DFT results

## MgZn2SSe2 (I-4m2, tetragonal)
PET-OMAD-S (machine-learned potential) results
formation energy: -0.9 eV/atom

## FeNiAl2 (P4/mmm)
TPSS results
remark: doubtful: it includes the strain energy of another functional's geometry
formation energy: -0.5 eV/atom
experiment: AlFe0.5Ni0.5 (alloy, Pm-3m): formation enthalpy = -89 kJ/mol (high-temperature direct synthesis calorimetry)